Computed values

1. malayaite (CaSnSiO₅): r²SCAN+rVV10 a-axis length 6.657 Å, b-axis length 8.893 Å, length of lattice vector c 7.134 Å, β angle 113.31 ° [lab value: a = 6.668 Å (X-ray diffraction, on the paper's own axes)]
2. uranium trialuminide (space group Pm3̄m): r²SCAN+D3 a-axis length 4.262 Å [lab value: a = 4.253 Å (diffraction)]
3. PbCl2-type stannous chloride: r²SCANh calculated band gap Eg 3.98 eV [lab value: band gap 3.9 eV (300 K, diffuse reflectance)]
4. xenotime-type scandium phosphate: r²SCAN0 (remark: without LO-TO splitting) highest Γ-point phonon frequency 1124 cm⁻¹
5. CdCl2-type CoCl2 (space group R-3m), on the r2SCAN+U+rVV10 structure: r²SCANh calculated band gap Eg 3.40 eV [lab value: optical gap 3.35 eV (single crystal, charge-transfer absorption edge)]
6. lead(II) fluoride (space group Fm3̄m): BEEF-vdW ΔEf -2.52 eV per atom [lab value: formation enthalpy -161.6 kcal/mol (β, 298 K)]
7. potassium peroxide (space group Cmce): r²SCAN ΔEf -1.18 eV per atom [lab value: formation enthalpy -494.1 kJ/mol (298.15 K)]
8. 1T-VSe2 (space group P-3m1): revPBE+D3 volume per atom 17.9 Å3/atom
9. BaPd(IO3)4 (space group P1): PBE+D3 volume per atom 16.6 Å3/atom [lab value: volume 16.60 Å³/atom (293 K, diffraction)]
10. beryllium silicate (space group R3̄), cell and ions relaxed in r2SCAN+rVV10: r²SCAN (remark: of the electrons alone, at long wavelengths) refractive index 1.66, linear birefringence 0.0144 [lab value: refractive index 1.654 (phenacite, at 589 nm, single listed index), size of the birefringence 0.016 (phenakite, single crystal, at 589 nm)]
11. Na2Ta4O11 (space group R-3c): r²SCAN cohesive energy (Ec) 6.80 eV per atom
12. barium zinc oxysulfide (space group Cmcm), at the r2SCAN geometry: DD-RSH-CAM with spin-orbit coupling calculated minimum direct band gap 4.54 eV
13. α-manganese(II) sulfate: HSE06+D3 (remark: D3 may have made this false) volume per atom 11.8 Å3/atom [lab value: volume 12.09 Å³/atom (diffraction)]
14. Mn3B4 (space group Immm): optB86b-vdW a-axis length 2.946 Å, b-axis length 2.970 Å, length of lattice vector c 12.619 Å [lab value: a = 2.96, b = 3.032, c = 12.86 Å (diffraction, on the paper's own axes)]
15. hexagonal gallium(II) sulfide: revPBE+D3 bulk modulus 41 GPa [lab value: bulk modulus 37 GPa]
16. cubic cesium tin trichloride (space group Pm3̄m): HSE06, corrected for spin-orbit coupling ΔEf -1.50 eV per atom